Crystal, Space group, System, experiment, Theory, Remark, Result
NbWS₃Se, P2₁/m, "two-dimensional structure, N = 2 layers", -, rVV10, -, WF 5.73 eV
Ni₂Mo₃O₈, P6₃mc, -, "ordered moment 1.47 μB (hexagonal, polar honeycomb M2Mo3O8 type, single crystal, for Ni, 2 K, single-crystal neutron diffraction)", DFT-r2SCAN, -, highest spin magnetic moment among all atomic sites 1.666 μ_B
AlB2-type ScB₂, P6/mmm, "Sc-site Sn (Sn_Sc), 1 of 8 replaced", -, DFT-r2SCAN, -, lattice constant a 3.133 Å; lattice constant c 3.564 Å; average nearest-neighbor distance at the 12-coordinate dopant site 2.591 Å; volume change per atom 0.471 %
YAlSn2, P4/mmm, "neutral Y-on-Sn antisite, 32-atom cell, from the pure elements", -, TPSS, doubtful: it includes the strain energy of another functional's geometry, ΔEf -0.11 eV
SbSeO, C2, -, -, r²SCAN+D3(BJ), -, bulk modulus 21 GPa
CaMg₃Al₈, P3m1, "Al-site Ga (Ga_Al) (site 4 of 4), 1 of 24 replaced", -, DFT-HSE06, -, electronic density of states near the Fermi level (within about 0.4 eV) 0.376 states/eV per atom
N-phase NaNbO₃, -, -, "NaNbO3 (perovskite, Pbcm): band gap 3.3 eV", DFT-HSE06, -, calculated widest gap in the density of states around EF 4.297 eV; calculated E_LUMO − E_HOMO 4.297 eV
KIn₂ClBr₂, I4/mmm, "K-site Sr (Sr_K), 1 of 5 replaced", -, DFT-r2SCAN, -, reflectance at 589 nm 14.26 %; 589 nm refractive index 2.211; extinction coefficient k at 589 nm 0.070; 193 nm refractive index 1.553; extinction coefficient k at 193 nm 1.176